crystal; symmetry; experiment; functional; volume [Å³ per atom]
TaPt2; Cmcm, orthorhombic; volume = 15.90 Å³/atom (diffraction); MACE-MPA-0 (machine-learned potential); 16.3
Cu2NiO2; R-3m; -; DFT-PBEsol; 9.6